Simulation summary

CdGa2SnAs4 (I-42m) by r²SCAN+rVV10 => shear modulus 34 GPa, Young's modulus 87 GPa
BaAlGe (No. 187) by r²SCAN => volume 28.4 Å³ per atom
Sr2ZnS3 (No. 62) by DD-r²SCANH with spin-orbit coupling => theoretical band gap 3.99 eV
Hf3BeN (No. 63) by the Boltzmann equation for a metal (r²SCAN, scaled by Ziman's formula, with PBEsol's spin-orbit correction) => phonon-limited resistivity at 77 K by Ziman's formula in r2SCAN, with any correction for spin-orbit coupling 8.75 μΩ cm
wurtzite gallium phosphide (No. 186) by r²SCAN => density 4.13 g/cm³, energy above competing phases 10 meV/atom, cohesive energy 3.63 eV/atom [observed: GaP (F-43m): density 4.13 g/cm³ (theoretical density); GaP (sphalerite, F-43m): cohesive energy 3.677 eV per atom (atomization enthalpy at 298 K, emf)]
Sc6Al2C (Fm-3m) by r²SCAN => net moment 0.00 μB per atom
SrCa(O2)2 (C2/m) by r²SCAN => volume 13.0 Å³ per atom
BiSbO4 (P-1) by r²SCAN => lattice thermal conductivity in its best direction at 300 K by the Boltzmann equation in r2SCAN 3.04 W/(m K)
Y8InS4 (I4/m) by r²SCAN => density 4.78 g/cm³, energy above competing phases 78 meV/atom, cohesive energy 5.08 eV/atom, states at Fermi level 0.47 per eV per atom
Li2Ga7 (No. 160) by r²SCAN => electronic permittivity by r2SCAN 25.95
Bi4MgS7 (No. 8), (31-1)-oriented surface by r²SCAN+rVV10 => surface energy 0.51 J/m²
Cu2ZnSnS4 (I-4) by Boltzmann equation in r²SCAN => ratio of the best direction's lattice thermal conductivity to the worst's at 300 K by the Boltzmann equation in r2SCAN 1.01, lattice thermal conductivity in its worst direction at 300 K by the Boltzmann equation in r2SCAN 9.44 W/(m K), mean width of the phonons, as a share of their frequency, in r2SCAN at 300 K 2.1 %, mean lattice thermal conductivity at 300 K by the Boltzmann equation in r2SCAN 9.46 W/(m K) [observed: thermal conductivity 5.1 W/(m K) (single crystal, 295 K, 3-omega method)]
Cd2SnO4 (Pbam) by HSE06 => theoretical band gap 2.05 eV
BeSnP2 (No. 122), (100)-oriented surface by r²SCAN+rVV10 => surface energy 1.14 J/m²
YNi2Ga2 (No. 139) by r²SCAN+rVV10 => spin polarisation of the current, negative for the minority spin 0.00 %, root-mean-square Fermi velocity 5.22 10⁵ m/s, lowest plasma frequency of any direction 4.84 eV, resistivity times mean free path 11.6 10⁻¹⁶ Ω m², resistivity times mean free path, along the best axis 11.3 10⁻¹⁶ Ω m², resistivity times mean free path, along the worst axis 12.1 10⁻¹⁶ Ω m²
Sc3Se (No. 63) by r²SCAN => energy of formation -0.89 eV per atom